{"formula": "Sc9Al6C2N13", "sg": "Cm", "case": "far pair", "xc": "DFT-PBE", "remark": "doubtful: it includes the strain energy of another functional's geometry", "binding energy E_b of the defect pair (negative for attraction) [eV]": -0.028}
{"formula": "MgZn5S6", "sg": "Cm", "case": "gallium-on-zinc substitution (site 4 of 5), sublattice concentration 1/15", "xc": "DFT-PBE", "cell parameter a [angstrom]": 14.40, "b lattice parameter [angstrom]": 3.903, "lattice parameter c [angstrom]": 9.265, "average distance from the dopant site to its 4 nearest neighbors [angstrom]": 2.440, "change in cell volume per atom [%]": 1.278}
{"formula": "4H-Ag", "sg": "P63/mmc", "xc": "CHGNet 0.3.0 (machine-learned potential)", "V/N [Å³/atom]": 18.0, "lab value": "volume 18.04 Å³/atom (diffraction)"}
{"formula": "K2HgAs(10-10) surface", "sg": "P6_3/mmc", "case": "9.0-Å-thick slab", "xc": "PET-MAD-S 1.6 (machine-learned potential)", "specific surface energy [J/m2]": 0.15}
{"formula": "SrLi3", "sg": "Fm-3m", "xc": "DFT-PBE", "remark": "doubtful", "direction-averaged Drude plasma frequency [eV]": 4.842}
{"formula": "LiNbO3-type LiTaO3(11-20) surface", "case": "10.3-Å-thick slab", "xc": "PBE0@PBE", "calculated energy band gap [eV]": 6.01, "lab value": "bulk LiTaO3 (R3c): band gap 4.7 eV"}
{"formula": "Te2GeO6(010) surface", "sg": "P2_1/c", "case": "6.9-Å-thick slab", "xc": "DFT-PBEsol", "electron affinity χ [eV]": 4.03}
{"formula": "BN", "case": "Si substituting for B in a sheet, 1 in 16", "xc": "MACE-MPA-0 (machine-learned potential)", "energy of substitution [eV]": 2.36}